Calculated properties

With r2SCAN+U, we obtain for ferrous metasilicate orthopyroxene a volume of 11.0 Å³ per atom. Measurements on it find a volume of 10.94 Å³/atom (297 K, diffraction).
Calculations on In₂GeO₂ [P4̄2₁m] with DFT (r2SCAN) yield a volume of 19.5 Å³ per atom.
Calculations on NiTcO₃ [R3c] with r2SCAN+U yield a volume of 10.4 Å³ per atom.
Calculations on Be₄SnS₄ [Cm] with r2SCAN+rVV10 yield a volume of 15.8 Å³ per atom.
Calculations on Pd3Sb2S6 [P-3m1] with vdW-DF3-opt2 yield a volume of 20.6 Å³ per atom.
With r2SCAN+rVV10, we obtain for MgRu₃Sb₃ [P2₁/c] a volume of 18.8 Å³ per atom.
Calculations on Hf2NbFe [P-3m1] (no spin) with DFT (r2SCAN) yield a volume of 17.7 Å³ per atom.
With r2SCAN+rVV10, we obtain for Y3RuSb6 [P1] a volume of 27.4 Å³ per atom.
With r2SCAN+U+rVV10, we obtain for BiV3O6 [P21/c] a volume of 11.3 Å³ per atom.
With DFT (r2SCAN), we obtain for Pd₅Si₂F₂ [P1] a volume of 16.0 Å³ per atom.
Calculations on Ni₂Pd₃ [I4/mmm] with DFT (r2SCAN) yield a volume of 13.3 Å³ per atom.
With r2SCAN+U, we obtain for MnTiO₂(OH)₂ [Fdd2] a volume of 9.0 Å³ per atom.
Calculations on VWSi₂ [P4/nmm] with DFT (r2SCAN) yield a volume of 13.5 Å³ per atom.
Calculations on VSbP [P2/m] with r2SCAN+rVV10 yield a volume of 19.0 Å³ per atom.
Calculations on ScP (scandium phosphide) [P6₃/mmc] with r2SCAN+rVV10 yield a volume of 19.0 Å³ per atom. When ScP (Fm-3m) is measured, the volume is 18.74 Å³/atom (diffraction).
With DFT (r2SCAN), we obtain for Ba₃B₁₉O₇ [Pmn2₁] a volume of 10.0 Å³ per atom.
With DFT (r2SCAN), we obtain for Ag₃GaSiO₅ [P4̄] a volume of 13.4 Å³ per atom.
With r2SCAN+rVV10, we obtain for α-vanadium(V) oxide a volume of 12.3 Å³ per atom. As measured, it has a volume of 12.80 Å³/atom (292 K, diffraction).
Calculations on SrFe₄O₇ [P3̄1c] with r2SCANh yield a volume of 12.7 Å³ per atom.
Calculations on GeW₂S₆ [P3̄m1] with r2SCAN+rVV10 yield a volume of 18.6 Å³ per atom.
With DFT (r2SCAN), we obtain for ScNb₂N₃ [Fddd] (non-spin-polarized) a volume of 10.8 Å³ per atom.
Calculations on Mg6Ti8N7 [P-31m] with DFT (r2SCAN) yield a volume of 13.2 Å³ per atom.
With r2SCAN+U, we obtain for Ni₂WO₅ [P1̄] a volume of 10.9 Å³ per atom.
Calculations on LaVAl₂ [P6₃/mmc] with DFT (r2SCAN) yield a volume of 21.1 Å³ per atom.